First-principles data

Crystal; Space group; Case; Method; Cell volume per atom [Å3/atom]; lab value
Ge1 O8 Zr3; I-42m; +1.6% axial strain in the [001] direction; HSE; 11.0; unstrained Ge1 O8 Zr3 (I-42m): volume = 10.91 Å³/atom (diffraction)